Computed values

Al1 In4 P5 in Cm, no. 8 was studied in PBEsol+D3(BJ), where its hole effective mass (harmonic mean over directions) equals 0.188 m0. O5 Ta2 in Cmmm, no. 65 (+3% strain along the [100] axis, no transverse cell relaxation) was studied in r²SCAN, where its hole effective mass (harmonic mean over directions) equals 2.286 m0. ZrO2 in I41/amd (on the lattice of TiO2) was studied in GGA-PBEsol (remark: doubtful), where its hole effective mass (harmonic mean over directions) equals 0.926 m0. Within GGA-PBEsol, Sc3GaN4 in P21/m is found to have a hole effective mass (harmonic mean over directions) of 0.524 m0. Mg1 S4 Se1 Zn4 in R3m, no. 160 (-0.75% [11̄00] uniaxial strain) was studied in LDA, where its hole effective mass (harmonic mean over directions) equals 0.393 m0, its E_strain equals 0.340 meV/atom and its uniaxial stress (tension positive) equals -0.645 GPa. O6 Sn1 Sr2 Ti1 in P4/mmm, no. 123 was studied in GGA-PBE (remark: doubtful), where its hole effective mass (harmonic mean over directions) equals 1.131 m0. Within GGA-PBE, Mn1 O2 in P4₂nm, no. 102 (-3% biaxial strain parallel to (001), zero out-of-plane strain) is found to have a hole effective mass (harmonic mean over directions) of 1.967 m0, a largest atomic spin magnetic moment of 2.457 μ_B and a mean biaxial stress (tension positive) of -17.27 GPa. Measurements on unstrained Mn1 O2 (rutile, P42/mnm) find an ordered moment of 2.34 μB (for Mn, neutron scattering). Li4LaNbN4 in P2/m was studied in GGA-PBEsol, where its hole effective mass (harmonic mean over directions) equals 0.497 m0. Ge1 O6 Si2 in C222, no. 21 (+2% biaxial strain parallel to (001), zero out-of-plane strain) was studied in GLLB-SC (remark: doubtful), where its hole effective mass (harmonic mean over directions) equals 3.691 m0. Within PBE+D3(BJ), Ag1 F2 Li1 in R3̄m, no. 166 is found to have a hole effective mass (harmonic mean over directions) of 1.108 m0. Within GGA-PBEsol, Al1 In3 N4 in P4̄3m, no. 215 (remark: doubtful) is found to have a hole effective mass (harmonic mean over directions) of 0.895 m0. Al1 Lu1 O3 in R3c, no. 161 was studied in GGA-PBE (remark: doubtful), where its hole effective mass (harmonic mean over directions) equals 0.885 m0. Within GGA-PBE, open-framework Si (Si24) in Cmcm, no. 63 (-3.6% [010] uniaxial strain) is found to have a hole effective mass (harmonic mean over directions) of 0.291 m0, an E_strain of 15.89 meV/atom and a uniaxial stress (tension positive) of -6.348 GPa. In the lab, unstrained Si (diamond, Fd-3m) shows a hole mass of 0.52 m_e (300 K). Within GGA-PBEsol, SiC in P-6m2 (+2% uniaxial strain along [1-100]) (remark: doubtful) is found to have a hole effective mass (harmonic mean over directions) of 0.716 m0. As measured, unstrained SiC (phase not stated) has a hole mass of 1 m_e. Within GGA-PBE, Cd2SSe in P3m1 (+1.6% biaxial strain in the (10-10) plane) is found to have a hole effective mass (harmonic mean over directions) of 0.277 m0, an E_strain of 2.723 meV/atom and a mean biaxial stress (tension positive) of 1.117 GPa. cubic perovskite CsCdF₃ in Pm3̄m, no. 221 (ε_biax = -1.6% in the (001) plane) was studied in GGA-PBEsol (remark: doubtful), where its hole effective mass (harmonic mean over directions) equals 0.914 m0. Within SCAN, Al1 Bi2 Fe1 O6 in R3, no. 146 (remark: not the ground state; doubtful) is found to have a hole effective mass (harmonic mean over directions) of 1.973 m0. Within vdW-DF2, Hf1 O4 Zr1 in P4̄m2, no. 115 (remark: doubtful) is found to have a hole effective mass (harmonic mean over directions) of 1.380 m0. Within LAK, O9 Pb3 Sn1 Ti2 in Pm, no. 6 (remark: doubtful) is found to have a hole effective mass (harmonic mean over directions) of 0.684 m0. Al1 Ga1 In2 Sb4 in Pmm2, no. 25 was studied in revTPSS (remark: doubtful: the gap is so narrow that the bands may be inverted), where its hole effective mass (harmonic mean over directions) equals 0.056 m0. Mg2ScNbO6 in P4/mmm was studied in r2SCAN+rVV10 (remark: doubtful), where its hole effective mass (harmonic mean over directions) equals 1.749 m0. O6 Pb2 Ti1 Zr1 in Amm2, no. 38 (ε_biax = +0.75% in the (001) plane) was studied in GGA-PBEsol, where its hole effective mass (harmonic mean over directions) equals 0.566 m0, its E_strain equals 0.891 meV/atom and its mean biaxial stress (tension positive) equals 1.538 GPa. Within GGA-PBEsol, Cd2 O8 S1 Se1 in Amm2, no. 38 is found to have a hole effective mass (harmonic mean over directions) of 1.536 m0. Cd8 S4 Se3 Te1 in P3m1, no. 156 was studied in r²SCAN (remark: doubtful: the gap is so narrow that the bands may be inverted), where its hole effective mass (harmonic mean over directions) equals 0.307 m0. Within r²SCAN, Hg1 Mg1 Te3 Zn1 in Imm2, no. 44 is found to have a hole effective mass (harmonic mean over directions) of 0.245 m0. Cd1 S2 Te1 Zn2 in Imm2, no. 44 (cell parameters taken from MgZn₂S₂Te) was studied in PBEsol+D3, where its hole effective mass (harmonic mean over directions) equals 0.511 m0. Within GGA-PBEsol, Cu2 Ga1 O4 Sc1 in P312, no. 149 (ε_biax = -1.5% in the (0001) plane) is found to have a hole effective mass (harmonic mean over directions) of 3.147 m0, an E_strain of 4.471 meV/atom and a mean biaxial stress (tension positive) of -3.797 GPa. N4 Nb3 Ta1 in Pmm2, no. 25 was studied in GGA-PBEsol, where its hole effective mass (harmonic mean over directions) equals 0.858 m0. rock-salt KCl in Fm-3m was studied in SCAN, where its hole effective mass (harmonic mean over directions) equals 1.679 m0. cubic RbCdF3 in Pm-3m was studied in GGA-PBE (remark: doubtful), where its hole effective mass (harmonic mean over directions) equals 0.990 m0. CsLuTi2O6 in Amm2 was studied in GGA-PBEsol, where its hole effective mass (harmonic mean over directions) equals 1.911 m0. Within GGA-PBEsol, Hg2 Mg1 S3 in Pmn2₁, no. 31 (remark: doubtful: the gap is so narrow that the bands may be inverted) is found to have a hole effective mass (harmonic mean over directions) of 0.422 m0.